With hybrid DFT (HSE06), we obtain for Mg<sub>6</sub>Se<sub>5</sub>S in C2/m, No. 12 a theoretical direct gap E<sub>g</sub>^dir of 2.88 eV.
Calculations on RhPdSn in Pnma, No. 62 with DFT (r2SCAN) yield a Drude plasma frequency calculated with r2SCAN of 4.17 eV, a ρ(300 K) for 8 nm × 8 nm wire from r2SCAN of 32.7 micro-ohm cm, a r2SCAN electron-phonon resistivity at 77 K in the Ziman approximation of 5.49 micro-ohm cm, a Drude relaxation time at 300 K (r2SCAN) of 10.1 fs, a temperature coefficient of the phonon-limited resistivity at 300 K in r2SCAN of 0.348 % per K and an electrical resistivity anisotropy ratio (max/min) of 1.49.
Calculations on PbCuF6 in P-1 with r2SCAN+U yield a max. atomic moment of 0.82 μ_B, a magnetisation μ<sub>0M</sub> of 0.00 T and an energetic preference for ferromagnetism over the lowest-lying alternative ordering of -1 meV per magnetic atom.
With Eliashberg theory (on r2SCAN's linear response, with PBEsol's spin-orbit correction), we obtain for HfZrP in Pnma, No. 62 a λ⟨ω²⟩ (r2SCAN, with any SOC correction) of 166 meV² and a logarithmic moment ω<sub>log</sub> of the Eliashberg spectral function at the r2SCAN level, after any spin-orbit correction of 15.2 meV.
With DFT (r2SCAN), we obtain for ordered Sc<sub>0.125</sub>Ga<sub>0.875</sub>N in Cm, No. 8 a net spin moment of 0.00 μ_B/atom.
Calculations on ZrTiInN in P63mc with DFT (r2SCAN) yield a formation energy per atom of -1.19 eV atom⁻¹.
Calculations on thorium nitride fluoride in R-3m, No. 166 with DFT (r2SCAN) yield a mean atomic volume of 15.7 Å3/atom.
Calculations on normal spinel magnesium aluminate with r2SCAN, from the elastic constants yield a polycrystalline longitudinal sound velocity of 9.79 km/s, a v<sub>t</sub> (polycrystal) of 5.47 km/s and a θ<sub>D</sub> from the elastic constants C<sub>ij</sub> of 844 K. In the lab, it shows a longitudinal speed of sound of 9.95 km/s (spinel, mean value for mineral), a transverse speed of sound of 5.68 km/s (spinel, mean value for mineral) and a Debye temperature of 879 K (from elastic constants, from Voigt-Reuss-Hill speeds of measured elastic constants).
With DFT (r2SCAN), we obtain for a TbCoSi<sub>3</sub>(110) slab in I4mm, No. 107 (spin polarisation off) a work function φ of 4.23 eV.
With DFT (r2SCAN), we obtain for a NbWNi<sub>6</sub>(021) slab in Pmm2, No. 25 (spin polarisation off) an E<sub>surf</sub> of 2.65 J/m².
With DFT (r2SCAN), we obtain for Mg2Te3O8 in C2/c a BTE-calculated LTC along the a axis at 300 K using r2SCAN of 3.39 W/m·K, a b-axis lattice thermal conductivity at 300 K from the Boltzmann transport equation with r2SCAN of 2.79 W/m·K, a κ<sub>L</sub> along c at 300 K (r2SCAN-BTE) of 3.67 W/m·K, a mean free path above which phonons carry half of the heat at 300 K (Boltzmann transport, r²SCAN) of 29.6 nm, an average LTC at 300 K excluding isotope scattering, from r2SCAN Boltzmann transport calculations of 3.25 W/m·K and a proportion of heat-carrying phonon scattering due to four-phonon interactions in an r2SCAN BTE calculation at 300 K of 7.0 %.
Calculations on Ge<sub>2</sub>S<sub>3</sub> in C2/m, No. 12 with hybrid DFT (HSE06) yield a theoretical E<sub>g</sub> of 2.79 eV.
With DFT (r2SCAN), we obtain for Fe3Ir5 in Cmmm a mass density of 17.25 g cm⁻³, a formation energy ΔE<sub>cp</sub> relative to the most competing phases of 42 meV/atom, an E<sub>coh</sub> of 6.32 eV atom⁻¹ and a total DOS at the Fermi energy of 0.82 per eV per atom.
Calculations on La4Te3S in Pm-3m with r2SCAN+rVV10, from the optical spectrum yield a plasma frequency ω<sub>p</sub> of the free electrons of 4.85 eV.
With HSE06 with spin-orbit coupling, we obtain for Sr<sub>2</sub>GaSbO<sub>6</sub> in I4/m, No. 87 an electron density-of-states effective mass on the n side of 0.30 m_e and a theoretical difference between the lowest direct and fundamental band gaps (E<sub>dir</sub> − E<sub>g</sub>) of 0.00 eV.
With r2SCAN+U, we obtain for NiP2O6 in C2/c a net spin moment of 0.00 μ_B/atom.
With DFT (PBEsol), we obtain for BaBe<sub>13</sub> in Fm-3c, No. 226 a K<sub>0</sub> of 92 GPa.
With DFT (r2SCAN), we obtain for MnTi<sub>2</sub>S<sub>6</sub> in P-31m, No. 162 a mean atomic volume of 20.1 Å3/atom.
Calculations on LiHo<sub>4</sub>Al<sub>3</sub> in I4/mmm, No. 139 with phonons alone in r2SCAN, at 300 K yield a conduction-electron mean free path at 300 K calculated with r2SCAN plus any correction for spin-orbit interaction of 9.3 nm and a phonon-limited electrical resistivity at 300 K (r2SCAN, including any spin-orbit correction) of 60.98 micro-ohm cm.
With DFT (r2SCAN), we obtain for Fe<sub>5</sub>Si<sub>2</sub>B in I4/mcm, No. 140 a formation energy per atom of -0.22 eV atom⁻¹.
Calculations on the (110) surface of Na3Cd4 in Immm with r2SCAN+rVV10 yield an E<sub>surf</sub> of 0.41 J/m².
Calculations on BiSc<sub>3</sub>Te<sub>3</sub> in P2<sub>1</sub>/m, No. 11 with r2SCAN+rVV10 yield a formation energy per atom of -1.23 eV atom⁻¹.
With DFT (r2SCAN), we obtain for KTl(CN)4 in I41/a a shear modulus of 4 GPa and a Young's modulus (Y) of 11 GPa.
Calculations on a SrCdSi<sub>2</sub>P<sub>4</sub>(121) slab in I-4, No. 82 with DFT (r2SCAN) yield an E<sub>surf</sub> of 0.62 J/m².